r²SCAN-L run on OsPdBi (#216) finished: calculated E_gap = 0.00 eV
HSE06+D3(BJ) run on Au4S4IBr3 (#1) finished: calculated E_gap = 0.93 eV
r2SCAN meta-GGA run on Mg6HgO7 (#166) finished: calculated E_gap = 1.75 eV
PBEsol+SOC run on CrC4 (#58), same cell size and shape as CrB4 finished: calculated E_gap = 0.00 eV
HSE06 hybrid DFT run on InGaAl2N4 (#111) finished: calculated E_gap = 3.13 eV
PBE0 run on Lu2Sc2N2O3 (#8) finished: calculated E_gap = 3.84 eV
r2SCAN meta-GGA run on Si5C (#119), pressure: 5 GPa finished: calculated E_gap = 0.00 eV
evGW0@r²SCAN run on HfH2Se2 (#12) finished: calculated E_gap = 1.79 eV
HSE06 hybrid DFT run on Hf3TiIr4 (#44), biaxial ε∥ = -1.5%, (100) plane finished: calculated E_gap = 0.00 eV
r2SCAN meta-GGA run on In2NP (#156), pressure: 1 GPa finished: calculated E_gap = 0.00 eV
HSE06 hybrid DFT run on Sc2AgP2O (#12), same cell size and shape as La2AgP2O finished: calculated E_gap = 0.98 eV
r2SCAN meta-GGA run on KTlInTaSe4 (I222) finished: calculated E_gap = 2.04 eV
HSE06+D3(BJ) run on Hf2TiTe6 (P-3m1), -2% biaxial strain in the (0001) plane finished: calculated E_gap = 0.00 eV
GFN1-xTB (tight binding) run on W3MoSe8 (#187), biaxial ε∥ = +2.4%, (0001) plane (remark: doubtful: it relaxed to a cell whose proportions differ from the given one's by over 8%) finished: calculated E_gap = 0.72 eV
HSE12+SOC run on W2CSi (#25) finished: calculated E_gap = 0.00 eV
HSE06 hybrid DFT run on YScInN3 (#107), biaxial ε∥ = -0.8%, (001) plane finished: calculated E_gap = 1.72 eV
GGA-PBEsol run on Ca2Co2BSi (Immm), -3% biaxial strain in the (100) plane finished: calculated E_gap = 0.00 eV
HSE06 hybrid DFT run on Hg2GeTe4 (I-4), +1.12% shear strain between [001] and [100] finished: calculated E_gap = 0.84 eV [measured: unstrained Hg2GeTe4 (I-4): band gap = 0.4 eV (polycrystal, Goldsmid-Sharp estimate from the measured Seebeck maximum)]
WC run on HfNb2C3 (#164) finished: calculated E_gap = 0.00 eV
HSE03 run on MnNi7 (#225) finished: calculated E_gap = 0.00 eV
HSEsol run on ZrRuFeSn (#216) finished: calculated E_gap = 1.19 eV
HISS+SOC run on CdSn2Se2Te (#156), biaxial ε∥ = -1.5%, (0001) plane finished: calculated E_gap = 0.00 eV
TPSSh run on MgCd3F8 (Immm) finished: calculated E_gap = 4.82 eV
HLE17 run on Mo3WSe12 (#2) finished: calculated E_gap = 0.00 eV
HSE06 hybrid DFT run on CdAlPS (#160) finished: calculated E_gap = 2.80 eV
HISS run on LaFe2Si (R-3m) finished: calculated E_gap = 0.00 eV
HISS run on ZnVAlO4 (#74) (remark: doubtful) finished: calculated E_gap = 3.43 eV
LAK run on YNi3Al2 (#65), same cell size and shape as YNi3Ga2 finished: calculated E_gap = 0.00 eV
TASK run on ScAgSe2 (#156), same cell size and shape as ScAgS2 finished: calculated E_gap = 1.59 eV
r2SCAN meta-GGA run on VAu5 (#10), biaxial ε∥ = -0.75%, (001) plane finished: calculated E_gap = 0.00 eV
HSE06 hybrid DFT run on AlBN2 (#160), biaxial ε∥ = +2%, (0001) plane finished: calculated E_gap = 4.50 eV
HSE06 hybrid DFT run on SnMgSe2 (#186) finished: calculated E_gap = 1.47 eV